HSE06 gives Fe15O16 (space group P1) a ΔHf of -1.54 eV/atom.

r2SCAN predicts that Zr6Ni2N (space group C2/m) has a ΔHf of -0.67 eV/atom.

a Pourbaix diagram (r²SCAN, with tabulated energies of ions and oxides) gives NbNiAl (space group Imma) (pH: 7) a Pourbaix decomposition energy at pH 7 and 1.23 V of 6.16 eV/atom, a dissolved plus gaseous atom fraction on an O- and H-free basis (pH = 7, E = 1.23 V) of 33 % and a V(O-containing solid products)/V(parent) at pH 7, E = 1.23 V of 1.7.

diffusion Monte Carlo on cohesion (with LDA's fixed nodes) gives calcium hydrogen sulfide (Ca(SH)2) (space group Pnnm) a diffusion Monte Carlo cohesive energy of 3.59 eV/atom.

r2SCAN gives the (10-10) surface of LiMnO4·3H2O (space group P63mc) (nonmagnetic calculation) a VBM depth below vacuum of 8.06 eV.

r²SCAN+U predicts that Ga2VO4 (space group P4122) has a magnetization M of 0.00 Bohr magnetons per atom.

diffusion Monte Carlo on cohesion (with LDA's fixed nodes, against r²SCAN+rVV10) gives BABF (BaAl(BO3)F2) (space group P63/m) a change in cohesive energy on going from DFT to diffusion QMC of -0.08 eV/atom.

r²SCAN+U, Reuss's bound at 300 K gives Gd2Cu(SO4)2(TeO3)2 (space group P-1) a KR (300 K, r2SCAN+U) of 48.8 GPa.

r2SCAN predicts that Li8Fe4O11 (space group P1) has a magnetization M of 0.00 Bohr magnetons per atom.

PBEsol+DMFT at 600 K with a fixed double counting predicts that TiFeAs (space group Pnma) (double counting: fixed, bands: pbesol, kelvin: 600) has a magnetic-ion PDOS normalized to the total DOS at the poorer DMFT gap edge (0 when the gap is absent or determined by a wide band) of 0.00 %.

r2SCAN predicts that beryllium carbide (Be2C) (space group Fm-3m) has a ΔHf of -0.29 eV/atom. Measurements on Be2C (Fm-3m) find a formation enthalpy of -117.2 kJ/mol (298 K).

r2SCAN gives Ta3BeB3 (space group Cmcm) a B0 of 272 GPa.

r²SCAN+U predicts that Rb3MnO3 (space group P21/c) has a B0 of 38 GPa.

r²SCAN0 gives Sr3Ga2O6 (space group I4/mmm) a V/N of 13.3 Å^3/atom.

r²SCAN+rVV10 gives the (001) surface of Hg3Bi4Sb2 (space group P-1) a surface energy γ of 0.42 J/m2.

HSE06 predicts that Heusler ScAg2In has a computed energy gap of 0.00 eV.

r²SCAN+rVV10 gives TmMgGa (space group P-62m) (remark: 4f moments left out) a magnetization M of 0.00 Bohr magnetons per atom.

HSE06 predicts that ZrSnTe4 (space group Cmc21) has a computed smallest valence-to-conduction band separation at the same k-point of 0.84 eV and a computed band-gap energy (incl. SOC) of 0.63 eV.

r²SCAN+rVV10 predicts that ZnSiAsP (space group I212121) has a B0 of 87 GPa.

r2SCAN gives ZrMnAl (space group Amm2) a B0 of 98 GPa.

r²SCAN+rVV10 predicts that the (130) surface of RaSbO2Cl (space group Cmcm) has a VBM depth below vacuum of 4.85 eV.

PBEsol+DMFT at 600 K predicts that RuIrO4 (space group Cmmm) has a magnetic-ion PDOS normalized to the total DOS at the poorer DMFT gap edge (0 when the gap is absent or determined by a wide band) of 0.00 %.

r²SCAN+U gives ZnCoSi2O6 (space group C2/c) a magnetization M of 0.00 Bohr magnetons per atom.

r2SCAN gives the (111) surface of Mn2FeB2 (space group Cmmm) a surface energy γ of 2.49 J/m2.

the RPA on the spins' coupling (on r²SCAN+U's orbitals) predicts that NH4FePO4·H2O (space group Pc) has an energy of antiparallel relative to parallel spins in the random phase approximation of -9 meV per magnetic atom and a RPA cation–anion–cation exchange constant of -4.7 meV.

HSE06 gives ScI2Br (space group C2/m) a computed energy gap of 2.97 eV.

r2SCAN gives Y2Rh2Au (space group Cmmm) a B0 of 104 GPa.

r²SCAN+U+rVV10 gives AgCoPO4 (space group P-1) a magnetization M of 0.00 Bohr magnetons per atom.

HSE06 predicts that SiAs4Te7 (space group P-3m1) has a computed smallest valence-to-conduction band separation at the same k-point of 0.37 eV.

r²SCAN+rVV10 predicts that NaAlTe2 (space group I4/mcm) has a ΔHf of -0.81 eV/atom.

G0W0@r²SCAN predicts that K2Sr3I8 (space group C2/m) has a lowest direct r2SCAN+G0W0 bandgap of 6.73 eV and an energy of the minimum direct gap above Eg in r²SCAN-based G₀W₀ of 0.04 eV.

AFQMC on cohesion (with the RPA's size correction) predicts that LiGe2N3 (space group Cmc21) has an AFQMC atomization energy per atom of 4.515 eV/atom and a relative correlation contribution to the cohesive energy of 48 %.